{"compound": "Cs3K2AgSb2", "space_group": "R-3m", "system": "-3% biaxial strain in the (0001) plane", "method": "PET-OMAD-S (machine-learned potential)", "remark": "without LO-TO splitting", "maximum zone-center phonon frequency (no LO-TO splitting) [cm^-1]": 173}
{"compound": "silver indium sulfide", "space_group": "P-4m2", "method": "DFT-PBEsol", "volume per atom [A^3/atom]": 23.8, "experimental value": "AgInS2 (R-3m): volume 19.76 Å³/atom (diffraction)"}
{"compound": "Mg₆PbO₈", "space_group": "Fm-3m", "method": "MACE-MPA-0 (machine-learned potential)", "polycrystalline P-wave velocity [km/s]": 6.768, "polycrystalline transverse sound velocity [km/s]": 3.963, "Debye temperature from elastic constants [K]": 587.3}
{"compound": "CsNa₂RhCl₆", "space_group": "R-3", "method": "MACE-MPA-0 (machine-learned potential)", "C44 [GPa]": 5.61, "polycrystalline Poisson's ratio ν (Hill average)": 0.284, "polycrystalline P-wave velocity [km/s]": 3.140, "polycrystalline transverse sound velocity [km/s]": 1.725, "Debye temperature from elastic constants [K]": 179.6}
{"compound": "Sc₃In₃AlGaN₈", "space_group": "P2/m", "method": "HISS", "remark": "doubtful: it includes the strain energy of another functional's geometry", "formation energy referenced to the P2/m phases of Sc₃In₃Ga₂N₈ and Sc₃In₃Al₂N₈ [meV/atom]": -0.020}
{"compound": "Ag₂CuSiS₄", "space_group": "I-4", "method": "DFT-PBEsol", "E_form [eV/atom]": -0.36}
{"compound": "FeNi2Te4", "space_group": "C2/m", "system": "at 2.5 GPa", "method": "DFT-r2SCAN", "volume per atom [A^3/atom]": 19.4}
{"compound": "Sb₄Te₄SeS", "space_group": "P2/m", "method": "HISS", "theoretical bandgap [eV]": 0.54}
{"compound": "Sn₃Ge₂S₁₀", "space_group": "P-3m1", "method": "DFT (LDA)", "volume per atom [A^3/atom]": 20.5}
{"compound": "YInSe₃", "space_group": "P3m1", "method": "r2SCAN+D3(BJ)", "theoretical bandgap [eV]": 1.03}
{"compound": "PdCu₄", "space_group": "I4/m", "system": "+2.25% axial strain along [001] at fixed cross-section", "method": "HSE12s", "D(E) averaged from about 0.2 eV below to about 0.2 eV above E_F [states/eV per atom]": 0.236, "strain-induced change in total energy [meV/atom]": 2.903, "σ_uniaxial (tensile > 0) [GPa]": 3.230}
{"compound": "CsKAuP", "space_group": "P2₁/m", "system": "external pressure of 4 GPa", "method": "DFT-r2SCAN", "lowest zone-center optical phonon frequency (negative if imaginary) [cm^-1]": 44.90}
{"compound": "Ca₂Ni", "space_group": "I4/mcm", "system": "in the Ca₂Rh lattice", "method": "DFT (LDA)", "D(E) averaged from about 0.2 eV below to about 0.2 eV above E_F [states/eV per atom]": 0.668}
{"compound": "NaGaAs", "space_group": "C2/m", "system": "-3% biaxial strain in (001), no Poisson relaxation", "method": "DFT-PBEsol", "lowest zone-center optical phonon frequency (negative if imaginary) [cm^-1]": 73.44}
{"compound": "CoGa₂", "space_group": "P4/mmm", "system": "(110) plane strained biaxially by +1%", "method": "DFT-PBEsol", "bulk resistivity at room temperature [μΩ·cm]": 9.9}
{"compound": "Pd2AuIn", "space_group": "P4/mmm", "method": "DFT-r2SCAN", "E_form [eV/atom]": -0.48}
{"compound": "magnesium carbonate", "space_group": "P321", "system": "uniaxial strain ε = -1% along [0001]", "method": "BLYP", "theoretical bandgap [eV]": 5.08}
{"compound": "Cu₂CdPbS₂Se₂", "space_group": "Fmm2", "method": "DFT-PBEsol", "remark": "without LO-TO splitting", "maximum zone-center phonon frequency (no LO-TO splitting) [cm^-1]": 286}
{"compound": "CuSiAsS", "space_group": "R3m", "method": "DFT-PBEsol", "remark": "without LO-TO splitting", "maximum zone-center phonon frequency (no LO-TO splitting) [cm^-1]": 548}
{"compound": "SrNbNO₂", "space_group": "I4cm", "system": "uniaxial strain ε = -0.5% along [110]", "method": "DFT-HSE06", "lowest zone-center optical phonon frequency (negative if imaginary) [cm^-1]": 58.93}
{"compound": "Sc₃InAlN₅", "space_group": "Imm2", "method": "PET-OMAD-S (machine-learned potential)", "volume per atom [A^3/atom]": 10.9}
{"compound": "LiTaF6", "space_group": "Fm-3m", "method": "DFT-HSE06", "theoretical minimum direct energy gap [eV]": 8.398}
{"compound": "In2TaNbO8", "space_group": "P2", "system": "+1.5% biaxial strain in the (010) plane", "method": "DFT-r2SCAN", "longest Ta–X distance (X = first-shell neighbor) [Å]": 2.129, "relative change in the (010) interplanar spacing [%]": -1.513}
{"compound": "NaSrCdBi", "space_group": "F-43m", "method": "vdW-DF2", "volume per atom [A^3/atom]": 33.9}